Calculated properties

InAu2Sb (#166) | PBEsol | cell volume per atom: 22.2 Å^3/atom
SnGe4Pb (#156) | r2SCAN | cell volume per atom: 27.8 Å^3/atom
BaAg2Sn2 (#139), ε_biax = +1.5% in the (100) plane | PET-OMAD-S (machine-learned potential) | cell volume per atom: 26.5 Å^3/atom; vs expt.: unstrained BaAg2Sn2 (I4/mmm): volume 26.26 Å³/atom (diffraction)
Sc2PdCu (#123) | HSE06 | cell volume per atom: 17.7 Å^3/atom
Cu2ZnCl4 (#111) | MS-B86bl | cell volume per atom: 22.7 Å^3/atom
SrCaZnAs2 (#36), ε_biax = -0.8% in the (100) plane | PET-OMAD-S (machine-learned potential) | cell volume per atom: 24.0 Å^3/atom
AuCuIn2Se4 (#82) | r2SCAN | cell volume per atom: 26.1 Å^3/atom
BaAl2AgGe (#107) | PET-MAD-S 1.6 (machine-learned potential) | cell volume per atom: 22.7 Å^3/atom